Computed values

sulphur dioxide (space group P1, no. 1), 1 GPa | r2SCAN+D3(BJ)-ATM | average volume per atom 16.4 Å³ per atom; vs experiment: SO2 (Aea2) at ambient pressure: volume = 18.45 Å³/atom (143 K, diffraction)
Pb3Zn2Te5 (space group R3m, no. 160) | optB88-vdW | computed energy band gap 0.77 eV
V2GaC (space group R3m, no. 160) | GGA-PBEsol | incompressibility 190 GPa
Cs2PbClBr5 (space group I4mm, no. 107) | DD-r2SCANH | computed minimum direct band gap 2.776 eV
HfZrSnC (space group P-6m2, no. 187) | PET-OMAD-S (machine-learned potential) | average volume per atom 17.3 Å³ per atom
L12 ZrPt3 (space group Pm-3m) | revTPSS | computed energy band gap 0.00 eV
Cs2SeN2 (space group R-3m) | AM05 | incompressibility 14 GPa
AgTeF6 (space group Fm-3m, no. 225), (111)-plane biaxial strain: +0.8% | r²SCAN | density of electronic states g(E) within roughly 0.2 eV on either side of the Fermi level 0.177 states/eV per atom | strain energy Es 0.140 meV per atom | average in-plane normal stress (+ tensile, − compressive) 0.132 GPa
CdGa4P4Se (space group R3m, no. 160) | PET-OMat-S+D3(BJ) (machine-learned potential) | lowest Γ-point phonon frequency excluding acoustic modes (imaginary reported as negative) 15.28 cm⁻¹
ZrMoZn4 (space group F-43m, no. 216) | HSE06 | density of electronic states g(E) within roughly 0.2 eV on either side of the Fermi level 0.329 states/eV per atom
PdCu3 (space group P63/mmc) | MACE-MPA-0 (machine-learned potential) | formation energy per atom -0.10 eV per atom
PtAsO2F6 (space group Cmmm) | rVV10 (remark: without LO-TO splitting) | maximum zone-center phonon frequency (no LO-TO splitting) 966 cm⁻¹
MnCo4Ga3 (space group R-3m) | r²SCAN | lowest Γ-point phonon frequency excluding acoustic modes (imaginary reported as negative) 132.8 cm⁻¹
V4AuCuC2 (space group P-6m2, no. 187) | PET-MAD-S 1.6 (machine-learned potential) | average volume per atom 11.7 Å³ per atom
BaRhAsO6 (space group P312) | HISS | computed energy band gap 2.41 eV
NbNi2 (space group Immm, no. 71), +3.6% biaxial strain parallel to (001), zero out-of-plane strain | vdW-DF-cx (remark: doubtful: the differences between the cells may be largely numerical noise or rounding; without LO-TO splitting) | maximum zone-center phonon frequency (no LO-TO splitting) 216 cm⁻¹
CrNiSe2 (space group P-31m, no. 162) | GGA-PBEsol (remark: not the ground state) | elastic stiffness constant C13 80.60 GPa | elastic stiffness constant C33 137.2 GPa | elastic stiffness constant C44 32.10 GPa | largest local spin magnetic moment μ_spin 2.920 μ_B | Poisson's ratio (Hill) 0.369 | polycrystalline longitudinal sound velocity 4.393 km s⁻¹
CaAlNO (space group Pmc21, no. 26) | GGA-PBEsol (remark: without LO-TO splitting) | maximum zone-center phonon frequency (no LO-TO splitting) 713 cm⁻¹
AuRhS2 (space group R-3m, no. 166) | r²SCAN | average electron effective mass 0.35 mₑ
Pt5ZnAl2 (space group Cmmm) | SevenNet-l3i5 (machine-learned potential) (remark: without LO-TO splitting) | maximum zone-center phonon frequency (no LO-TO splitting) 249 cm⁻¹
NaZnCdGaO4 (space group I-4, no. 82) | r2SCAN+rVV10 (remark: doubtful: it relaxed to a cell whose proportions differ from the given one's by over 8%) | orientationally averaged effective hole mass (harmonic average) 0.687 mₑ
ZrTa5Pd2Zn4 (space group I4/mmm, no. 139) | r²SCAN | theoretical density 12.33 g/cm³ | mean nearest-neighbour (NN) spacing 2.729 Å | a 4.864 Å | cell parameter along the c axis 16.74 Å | mean Zr–neighbor distance (8 nearest neighbors) 2.842 Å | mean Ta–neighbor distance (8 nearest neighbors) 2.776 Å
Hf4AgC2S (space group P-6m2, no. 187) | MACE-MPA-0 (machine-learned potential) | G_VRH 76.17 GPa | VRH Young's modulus 194.5 GPa | elastic stiffness constant C11 268.9 GPa | elastic stiffness constant C12 95.98 GPa | elastic stiffness constant C13 91.09 GPa | elastic stiffness constant C33 219.1 GPa
Ga2TaAsO8 (space group Cmmm, no. 65) | EV93 | computed energy band gap 1.56 eV
CuMn2InS4 (space group I-42m, no. 121), using the CuMn2InSe4 cell parameters | B3LYP | magnetization M 0.00 μB/atom
TiVNi6 (space group Cmmm) | SevenNet-0 (machine-learned potential) | G_VRH 66.06 GPa | VRH Young's modulus 179.3 GPa | Poisson's ratio (Hill) 0.357 | polycrystalline longitudinal sound velocity 6.032 km s⁻¹ | polycrystalline shear wave velocity 2.844 km s⁻¹ | ΘD (elastic) 422.6 K
AuAt (space group F-43m, no. 216) | HISS | average volume per atom 36.6 Å³ per atom
Mg2HfIn (space group P4/mmm) | SOGGA11 | formation energy per atom -0.10 eV per atom
LaYCo (space group Immm, no. 71) | r²SCAN | a 3.618 Å | b 7.234 Å | cell parameter along the c axis 11.94 Å | theoretical density 6.093 g/cm³ | mean nearest-neighbour (NN) spacing 2.680 Å | distance from lanthanum to the closest atom in its first coordination shell 2.608 Å
CsHg2GaSe4 (space group I222, no. 23) | r2SCAN+D3(BJ)-ATM | computed minimum direct band gap 1.664 eV
SnCd4Se2Te3 (space group R3m, no. 160) | GGA-PBEsol | theoretical density 7.170 g/cm³ | mean nearest-neighbour (NN) spacing 2.915 Å | a 4.170 Å | cell parameter along the c axis 51.17 Å | mean Cd-site bond distance (CN = 6) 2.926 Å
monoclinic Cu2GeS3 (space group Cc), -1.5% biaxial strain in the (001) plane | GGA-PBEsol | lowest Γ-point phonon frequency excluding acoustic modes (imaginary reported as negative) 66.73 cm⁻¹